Calculated properties

[HSE] CaLiZrIn intermetallic (F-43m, cubic): average volume per atom = 23.9 A^3/atom
[r²SCAN+rVV10] WB₂ (tungsten boride) (R-3m, rhombohedral): average volume per atom = 9.5 A^3/atom [expt.: WB2 (P6/mmm): volume = 8.03 Å³/atom (diffraction)]
[DFT-LDA] V₂CuAl intermetallic (P4/mmm, tetragonal): average volume per atom = 12.5 A^3/atom
[HSEsol] Hf2Si (I4/mcm), +2.4% biaxial strain in the (001) plane: average volume per atom = 18.9 A^3/atom